Calculated properties

ordered Ba0.5Sr0.5Sc2O4 (P1, no. 1) | MACE-MPA-0 (machine-learned potential) | energy of formation: -3.3 eV per atom
RuNi3Al4 (P4/mmm, no. 123) | rVV10 | volume: 13 Å³ per atom
PbB2O4 (Cccm) | DD-r2SCANH | computed band gap: 4.5 eV
AgAl3P2Se2 (P-4m2, no. 115) | PET-OMat-S (machine-learned potential) (remark: without LO-TO splitting) | top optical phonon: 440 cm⁻¹
Ti2TaV3C4 (P-3m1, no. 164), under an applied pressure of 16 GPa | PBEsol | density of states within about 0.2 eV of the Fermi level: 0.549 states/eV per atom | spin polarisation near the Fermi level: 6.05 % | largest spin moment on one atom: 0.374 μB
Co2B (Fddd, no. 70), spin-paired calculation | r2SCAN | density of states within about 0.4 eV of the Fermi level: 1.442 states/eV per atom | energy relative to the ferromagnetic start: 250.7 meV per Co atom
As2Se3 (C2/m, no. 12) | LDA | mean electron mass: 0.15 electron masses [measured: As2Se3 (phase not stated): electron mass 0.36 m_e]
NbP6O12 (R-3), -1.2% biaxial strain in the (0001) plane | rev-vdW-DF2 | volume: 14 Å³ per atom
Mn4NbGa3 (I4/mmm, no. 139) | PET-OMat-S (machine-learned potential) | shear modulus (Hill average): 49.00 GPa | Young's modulus (Hill average): 132.2 GPa | elastic constant C11: 256.0 GPa | elastic constant C12: 50.45 GPa | elastic constant C13: 130.8 GPa | elastic constant C33: 172.9 GPa
W2VS5Te (P3m1, no. 156) | r2SCAN+D3(BJ)+SOC | density of states within about 0.2 eV of the Fermi level: 0.162 states/eV per atom | largest spin moment on one atom: 0.981 μB | largest orbital moment on one atom, in size: 0.004 μB
VWCN (P3m1, no. 156), -1.6% axial strain in the [1-100] direction | r2SCAN | lattice constant a: 2.913 Å | lattice constant c: 10.38 Å | density: 11.27 g/cm³ | mean distance to the nearest neighbour: 2.079 Å | shortest distance from V to its first shell of neighbours: 2.004 Å | longest distance from V to its first shell of neighbours: 2.168 Å
Gd9ZnGa2 (Cmmm) | HISS | net moment: 6.1 μB per atom
Mn2FeCoNi2 (P3m1, no. 156) | PBEsol | density of states within about 0.2 eV of the Fermi level: 1.454 states/eV per atom | spin polarisation near the Fermi level: -23.47 % | largest spin moment on one atom: 3.096 μB
LaGd2SnO (P4/mmm) | r2SCAN (remark: not the ground state) | density of states within about 0.2 eV of the Fermi level: 0.802 states/eV per atom | spin polarisation near the Fermi level: 31.68 % | largest spin moment on one atom: 7.112 μB
MoFe4Au (F-43m, no. 216) | EAM (force field) | shear modulus (Hill average): 82.52 GPa | Young's modulus (Hill average): 217.6 GPa | elastic constant C11: 295.2 GPa | elastic constant C12: 152.6 GPa | elastic constant C44: 90.98 GPa | Poisson's ratio (Hill average): 0.319
ordered In0.375Ga0.625P0.625As0.375 (Pmm2, no. 25) | MVS | computed smallest direct gap: 1.672 eV
CrFe3Te4 (P-43m, no. 215), -3% (001) biaxial strain, out-of-plane dimension fixed | PBEsol | energy relative to the unstrained cell: 5.576 meV/atom | mean in-plane stress, positive in tension: -1.716 GPa
HfFeIr2 (P4/mmm) | MACE-MPA-0 (machine-learned potential) | volume: 15 Å³ per atom
ordered In0.8Al0.2P0.8Sb0.2 (Imm2, no. 44), under biaxial strain of -3% in the (001) plane | HSE06 | computed smallest direct gap: 0.957 eV | median energy of the optical transitions: 4.699 eV
HfNi3Si4 (Pm, no. 6), under biaxial strain of -3% in the (010) plane | r2SCAN | volume: 13 Å³ per atom
LuMoFe (Imma, no. 74) | PBEsol | net moment: 0.3 μB per atom
C14H10Al2Cl4O4 (P-1, no. 2) | r2SCAN+D4 | computed smallest direct gap: 3.423 eV
C3Si7 (Cm, no. 8), under biaxial strain of +0.8% in the (001) plane | PBEsol | density of states within about 0.2 eV of the Fermi level: 0.142 states/eV per atom | energy relative to the unstrained cell: 1.341 meV/atom | mean in-plane stress, positive in tension: 2.032 GPa
LaAgTiO4 (P4/nmm), at 9 GPa | PBEsol | mean electron mass: 0.79 electron masses
LiSr2CuO4 (P4/mmm, no. 123) | PBEsol+DMFT | computed band gap: 1.5 eV
BaP2O4H4 (Ccce), -0.5% uniaxial strain along [001] | BLYP+D3(BJ) (remark: doubtful: it relaxed to a cell whose proportions differ from the given one's by over 8%) | hole mass (harmonic mean over directions): 1.351 m_e | energy relative to the unstrained cell: 0.064 meV/atom | uniaxial stress, positive in tension: -0.329 GPa
Mg2AgAlS4 (Aem2) | SOGGA11 | energy of formation: -1.0 eV per atom
BAl3N3Sb (P3m1, no. 156) | rev-vdW-DF2 | density of states within about 0.2 eV of the Fermi level: 0.208 states/eV per atom
Cu3AsS4 (P-43m, no. 215) | PBEsol | volume: 18 Å³ per atom [measured: Cu3AsS4 (Pmn21): volume 18.46 Å³/atom (diffraction)]
VNbO4 (Cmmm, no. 65) | r2SCAN | density of states within about 0.2 eV of the Fermi level: 0.361 states/eV per atom | spin polarisation near the Fermi level: 96.12 % | largest spin moment on one atom: 1.775 μB | energy relative to the P-421m structure: 47.34 meV/atom
Ni7Sn (P-6m2, no. 187) | r2SCAN+rVV10 | net moment: 0.5 μB per atom
RbSbF4 (C2, no. 5), with the lattice vectors of CsSbF4 | PBEsol | computed band gap: 4.4 eV